| Formula | Space group | System | Theory | Remark | Result | experiment |
|---|---|---|---|---|---|---|
| Co7Cu | C2/m | - | PBEsol | - | computed bandgap 0.0 eV | - |
| Sn6SSe2Te3 | C2/m | - | PBEsol | - | atomic volume 28 Å³ per atom | - |
| Cd2SSe | P63mc | at the lattice parameters of Hg2SSe | PET-MAD-S 1.6 (machine-learned potential) | - | frequency of the lowest Γ-point optical mode (negative values denote imaginary frequencies) 29.34 cm^-1 | - |
| MnCoGeSi | P21 | +2% biaxial strain in the (001) plane | PBEsol | doubtful | magnetic moment per atom 0.4 μ_B/atom | - |
| ScTe | P63/mmc | +1% uniaxial strain along [0001] | AM05 | - | atomic volume 25 Å³ per atom | unstrained ScTe (P63/mmc): volume = 24.71 Å³/atom (293 K, diffraction) |
| CoSi | Pnma | - | LDA | - | magnetic moment per atom 0.0 μ_B/atom | - |
| In2AlPAs2 | Cm | - | PET-OMAD-S (machine-learned potential) | - | formation energy from the elements -0.3 eV/atom | - |
| Ba2AlTaO6 | Fm-3m | - | PBEsol | - | Voigt–Reuss–Hill shear modulus 105.5 GPa; modulus of elasticity (Hill average) 263.7 GPa; νH 0.249; longitudinal sound velocity vl (polycrystalline) 6.445 km/s; aggregate shear-wave velocity VS 3.725 km/s | - |
| PbLaScO4 | I4mm | +3% uniaxial deformation along [001], cell otherwise fixed | PBEsol | - | conduction-band effective mass 0.44 m₀ | - |
| Cr6PAs3 | Cmc21 | - | PBE | - | magnetic moment per atom 0.4 μ_B/atom | - |
| La5YO9 | Cm | -2.4% (010) biaxial strain | PBEsol | - | hole effective mass (harmonic mean over directions) 2.182 m₀; elastic strain energy 9.477 meV atom⁻¹; average in-plane stress (tensile positive) -3.998 GPa | - |
| cubic SrHfO3 | Pm-3m | pressure: 8 GPa | PBEsol | - | conduction-band effective mass 0.45 m₀ | - |